DFT results

compound, space group, system, theory, result, measured
Am4AsP3, No. 221, -, DFT-PBEsol, net magnetic moment 3.00 μB per atom, -
ZrNiGe, No. 62, +2% uniaxial strain along [100], DFT-r2SCAN, "density of states within about 0.4 eV of the Fermi level 0.421 states/eV per atom; energy relative to the unstrained cell 3.943 meV/atom; uniaxial stress, positive in tension 4.095 GPa", -
Ba2SrTi3O9, No. 8, -, SevenNet-0 (machine-learned potential), volume 13.1 Å³ per atom, -
WSe2, No. 166, -, r2SCAN+rVV10, formation energy -0.33 eV per atom, "WSe2 (P63/mmc): formation enthalpy = -185.3 kJ/mol, or -0.6402 eV/atom (298 K)"